First-principles data

When SnNi2Ti (Fm-3m) at ambient pressure is measured, the volume is 14.11 Å³/atom (diffraction). When SnNi2Ti [Fm-3m] (pressure: 4 GPa) is calculated with DFT-LDA, the average volume per atom is 13.0 Å^3/atom. Experiment gives NiTe (P63/mmc) a volume of 18.45 Å³/atom (diffraction). When hexagonal NiTe is calculated with DFT (PBE), the average volume per atom is 18.8 Å^3/atom. Measurements on unstrained CuBa2O2Cl (R-3m) find a volume of 24.99 Å³/atom (diffraction). When CuBa2O2Cl [R-3m] (+0.5% uniaxial strain parallel to [0001]) is calculated with DFT (PBEsol), the average volume per atom is 24.3 Å^3/atom. When AlBP2 [P3m1] (+3% uniaxial strain parallel to [1-100]) is calculated with DFT (r2SCAN), the average volume per atom is 16.3 Å^3/atom. We ran PET-OMat-S (machine-learned potential) on beta-AlCo and found that its average volume per atom is 11.6 Å^3/atom. In experiments on Ag (Fm-3m), the volume is 17.05 Å³/atom (293 K, diffraction). We ran DFT (PBE) on bcc Ag and found that its average volume per atom is 17.9 Å^3/atom. In experiments on unstrained La2O3 (Ia-3), the volume is 18.62 Å³/atom (diffraction). We ran PET-MAD-S 1.6 (machine-learned potential) on hexagonal La2O3 [P-3m1] (-1.2% uniaxial strain parallel to [0001]) and found that its average volume per atom is 16.2 Å^3/atom. As measured, GaP (F-43m) has a volume of 20.24 Å³/atom (diffraction). We ran rVV10 on 2H-GaP and found that its average volume per atom is 21.1 Å^3/atom. Experiment gives BaS (Fm-3m) at ambient pressure a volume of 32.58 Å³/atom (diffraction). When B1 BaS (pressure: 1.5 GPa) is calculated with DFT (PBEsol), the average volume per atom is 31.0 Å^3/atom. Experiment gives Y (P63/mmc) a volume of 33.18 Å³/atom (diffraction). When hcp Y is calculated with DFT-LDA, the average volume per atom is 29.9 Å^3/atom. As measured, Pt3Sn (Pm-3m) at ambient pressure has a volume of 16.00 Å³/atom (diffraction). When L12 Pt3Sn [Pm-3m] (at 3 GPa) is calculated with DFT (PBEsol), the average volume per atom is 15.9 Å^3/atom. We ran CHGNet 0.3.0+D3(BJ) (machine-learned potential) on Mg2PbN2 [P-3m1] and found that its average volume per atom is 14.1 Å^3/atom. As measured, NbC (Fm-3m) has a volume of 11.16 Å³/atom (diffraction). When NbC [P-6m2] is calculated with DFT-LDA, the average volume per atom is 11.2 Å^3/atom. When ZnBeS2 [P-4m2] is calculated with PET-OMAD-S (machine-learned potential), the average volume per atom is 16.6 Å^3/atom. As measured, Cu (Fm-3m) has a volume of 11.79 Å³/atom (293 K, diffraction). We ran PET-OMat-S (machine-learned potential) on Cu [Fm-3m] and found that its average volume per atom is 11.8 Å^3/atom. Experiment gives GaN (P63mc) a volume of 11.52 Å³/atom (diffraction). We ran GFN1-xTB (tight binding) on wurtzite GaN and found that its average volume per atom is 13.0 Å^3/atom.